Q: What does r2SCAN+D3(BJ) give for ZnSeF (C2)?
A: The calculated band gap is 1.8 eV.

When unstrained Ba2LaRuO6 (P-1) is measured, the ordered moment is 1.96 μB (powder, for Ru, neutron diffraction).
Q: What does TPSSh give for Ba₂LaRuO₆ (P1̄, No. 2) ((100) biaxial strain, ε = +1%) (remark: not the ground state)?
A: The largest local magnetic moment (spin contribution) is 2.069 Bohr magnetons.